When AgKBrI in R3m (at 1.5 GPa) is calculated with GGA-PBEsol, the electron band mass is 0.26 m0.
When AlIn2P2As in Imm2 (-1% uniaxial strain along [010]) is calculated with GLLB-SC, the computed electronic band gap is 2.10 eV.
We ran LDA on beta-Pb3P2O8 in R-3m (+3% biaxial strain in the (11-20) plane, other dimensions held) and found that its electron band mass is 0.54 m0.
When a two-dimensional crystal of GeSb2S4 is calculated with GGA-PBEsol (remark: doubtful), the EA is 4.97 eV.
When Ga4NPAs2 in R3m is calculated with r²SCAN, the near-Fermi-level density of states (DOS, window half-width ≈ 0.2 eV) is 0.059 states/eV per atom.
When α-magnesium antimonide is calculated with optB86b-vdW, the computed lowest direct bandgap is 1.138 eV.
When ZnMn2S3 in Immm is calculated with SCAN (remark: not the ground state), the computed electronic band gap is 0.00 eV.
We ran PET-OMat-S (machine-learned potential) on CuRb2SbCl6 in P-3m1 and found that its lowest zone-centre optic mode frequency (negative when imaginary) is -58.89 1/cm.
We ran PBE+D4 on AlB2-type MgB2 in P6/mmm and found that its N(E_F) is 0.233 states/eV per atom and its Fermi velocity averaged over the Fermi surface is 8.370 10⁵ m/s.
When TiSiN2O in Cc (at 8 GPa) is calculated with MS2, the V/N is 12.5 Å^3/atom.
We ran GGA-PBE on CrInNa2O4 in C2/m (-1.5% biaxial strain in the (001) plane) and found that its maximum site-projected spin moment is 2.836 Bohr magnetons, its strain energy is 4.069 meV atom⁻¹ and its ⟨σ_∥⟩ (tension positive) is -3.534 GPa.
We ran GGA-PBE on NaBiZrTiO6 in Cm and found that its lattice parameter a is 11.08 Å, its lattice parameter b is 5.632 Å, its lattice constant c is 5.773 Å, its density ρ is 4.676 g/cm³, its average distance from each atom to its closest neighbor is 1.983 Å and its β angle of the conventional unit cell is 112.9 deg.
When MoWSe4 in P-6m2 (at 4.5 GPa) is calculated with rev-vdW-DF2, the V/N is 19.1 Å^3/atom.
We ran GGA-PBEsol on Al3Ga3P2As4 in P3m1 (+2.25% shear strain between [1-100] and [0001]) (remark: doubtful) and found that its electron band mass is 0.10 m0.
We ran GGA-PBEsol on a two-dimensional crystal of PbSn3S2Se2 (+4.5% biaxial strain in its plane) (remark: doubtful) and found that its ionisation energy is 4.69 eV.
When Al8Cu3Rh in C2 is calculated with GGA-PBE, the lattice parameter a is 7.707 Å, the lattice parameter b is 6.077 Å, the lattice constant c is 7.942 Å, the density ρ is 4.660 g/cm³, the average distance from each atom to its closest neighbor is 2.516 Å and the β angle of the conventional unit cell is 102.6 deg.
We ran GGA-PBE on BiVC2 in P3m1 and found that its computed electronic band gap is 0.00 eV.
When Al2NP in P-6m2 is calculated with r2SCAN+rVV10, the electron band mass is 0.16 m0.
When RhRu7 in Amm2 (+2.4% shear strain between [001] and [100]) is calculated with r²SCAN, the near-Fermi-level density of states (DOS, window half-width ≈ 0.2 eV) is 0.823 states/eV per atom, the strain energy is 4.548 meV atom⁻¹ and the shear component of the stress tensor is 4.519 GPa.
We ran LDA on ScB3N4 in Imm2 and found that its near-Fermi-level density of states (DOS, window half-width ≈ 0.2 eV) is 0.201 states/eV per atom.
We ran GGA-PBE on Ni6BSi2 in P-62m (-1% biaxial strain in the (0001) plane) and found that its lattice parameter a is 6.073 Å, its lattice constant c is 2.905 Å, its density ρ is 7.502 g/cm³, its average distance from each atom to its closest neighbor is 2.232 Å, its min. Ni–1NN distance is 2.076 Å and its distance from nickel to the furthest atom in its first coordination sphere is 2.905 Å. As measured, unstrained Ni6BSi2 (Fe2P type, P-62m) has a = 6.105, c = 2.895 Å.
We ran RPBE on In2Ni in I4/mmm (remark: doubtful: it includes the strain energy of another functional's geometry) and found that its formation energy from the elements is 0.14 eV/atom.
We ran GGA-PBE on Ni2In-type InCu2 (on the lattice of Ni2In) and found that its near-Fermi-level density of states (DOS, window half-width ≈ 0.2 eV) is 0.177 states/eV per atom.
We ran LDA on Al2NiMn in P4/mmm and found that its near-Fermi-level density of states (DOS, window half-width ≈ 0.2 eV) is 0.475 states/eV per atom, its Fermi velocity averaged over the Fermi surface is 4.227 10⁵ m/s, its spin polarisation in the vicinity of the Fermi level is -32.51 % and its maximum site-projected spin moment is 1.856 Bohr magnetons.
We ran GGA-PBEsol on VTaLi2S6 in R3 and found that its V/N is 17.6 Å^3/atom.
We ran PET-MAD-S 1.6 (machine-learned potential) on W2GeSiO8 in Pmmm (+4.5% shear strain between [001] and [100]) and found that its strain energy is 9.947 meV atom⁻¹ and its shear component of the stress tensor is 7.023 GPa.
We ran GGA-PBEsol on Zr3Si3N8 in R-3m (+0.5% uniaxial strain along [11-20]) (remark: doubtful) and found that its directionally averaged hole effective mass (harmonic mean) is 0.625 m0.
When trimolybdenum phosphide in I-42m (+0.8% uniaxial strain along [100]) is calculated with MACE-MPA-0 (machine-learned potential), the V/N is 14.3 Å^3/atom. As measured, unstrained Mo3P (I-42m) has a volume of 14.46 Å³/atom (173 K, diffraction).
We ran PET-OMat-S (machine-learned potential) on In2AsSb in Pmn21 and found that its VRH shear modulus G is 22.02 GPa, its isotropic Young's modulus in the Voigt–Reuss–Hill (VRH) scheme is 56.28 GPa, its Hill-averaged Poisson ratio is 0.278, its empirically estimated Vickers hardness is 3.325 GPa, its longitudinal wave velocity of the polycrystalline aggregate is 3.651 km/s and its v_t (polycrystal) is 2.025 km/s.
When AlSc2N3 in P-3m1 is calculated with SevenNet-l3i5 (machine-learned potential), the V/N is 10.5 Å^3/atom.
We ran GGA-PBEsol on Al4Ni3Co in Im-3m (-0.5% biaxial strain in the (001) plane) and found that its magnetic moment per atom is 0.10 μB per atom.
We ran GGA-PBE on wurtzite aluminum antimonide (-2% biaxial strain in the (10-10) plane) and found that its lattice constant c is 7.089 Å, its density ρ is 4.198 g/cm³, its average distance from each atom to its closest neighbor is 2.669 Å, its min. Al–1NN distance is 2.669 Å, its distance from aluminum to the furthest atom in its first coordination sphere is 2.688 Å and its strain perpendicular to the (10-10) plane is 1.304 %. In the lab, unstrained AlSb (F-43m) shows a density of 4218 kg/m³ (298 K).